DFT results

Mn2Ir4HgGe (R-3m), -1.5% biaxial strain in the (0001) plane
functional: GGA-PBE
density of states within about 0.2 eV of the Fermi level: 0.573 states/eV per atom
spin polarisation near the Fermi level: 86.51 %
largest spin moment on one atom: 3.358 μB
energy relative to the unstrained cell: 7.790 meV/atom
mean in-plane stress, positive in tension: -5.656 GPa

iron monoselenide (P63/mmc, #194), spin polarisation off
functional: GGA-PBEsol
volume: 13.8 Å³/atom
observed: FeSe (P63/mmc): volume = 17.06 Å³/atom (diffraction)